Computed values

beta-quartz SiO2, +1.2% equibiaxial strain in (10-10)
functional: PBEsol
V/N: 14.0 Å³ per atom
experiment: unstrained SiO2 (P6222): volume = 13.23 Å³/atom (diffraction)

ordered HgS0.8Te0.2 [I-4m2], +1% equibiaxial strain in (100)
functional: PBEsol
V/N: 27.4 Å³ per atom